formula, space group, case, functional, remark, result, experiment
ordered Sr₀.₅Ca₀.₅ZrO₃, I-42m, "+2% strain along [001], no Poisson relaxation", PBEsol, -, theoretical smallest direct gap 3.689 eV, -
spinel Cr₂FeO₄, -, -, PBEsol, -, lattice parameter a 8.270 Å; volumetric mass density 5.257 g/cc; mean NN distance 1.956 Å; distance from iron to the closest atom in its first coordination shell 1.947 Å; distance from iron to the furthest atom in its first coordination sphere 1.947 Å, "a = 8.37 Å (H1_1 (spinel type), diffraction), density 5.1 g/cm³ (chromite)"
titanium bromide (TiBr₂), -, "two-dimensional structure, uniaxial strain ε_xx = -1.2%, x ∥ shortest lattice vector", HSE06, -, conduction band minimum below the vacuum level 4.02 eV, -
strontium hafnium titanium oxide (Sr₃HfTi₂O₉), P4/mmm, under 7.5 GPa, PBEsol, -, ΔV/V_0 -3.759 %, -
AsB₄NP₂, Amm2, under 8 GPa, PBEsol, -, lattice parameter a 3.065 Å; unit-cell parameter b 6.158 Å; cell parameter along the c axis 8.658 Å; volumetric mass density 3.945 g/cc; mean NN distance 1.768 Å, -
zinc-blende Si₀.₅Ge₀.₅, F-43m, (001) plane strained biaxially by -1.5%, GFN1-xTB (tight binding), without LO-TO splitting, highest phonon wavenumber at q = 0 (without LO–TO splitting) 343 cm-1, "Si0.5Ge0.5 (diamond-type random alloy, Fd-3m): highest zone-centre phonon 490 cm⁻¹ (film, 300 K, Raman scattering)"
ordered Ta₀.₅Nb₀.₅Al₃, P4/mmm, (001) plane strained biaxially by +0.5%, PBEsol, -, mean atomic volume 15.7 Å^3/atom, -
AlB2-type B₂Zr, P6/mmm, "(0001)-plane biaxial strain: -3.6%, cell clamped out of plane", PBE, -, mean NN distance 2.008 Å; distance from boron to the closest atom in its first coordination shell 1.763 Å; distance from boron to the furthest atom in its first coordination sphere 1.763 Å, -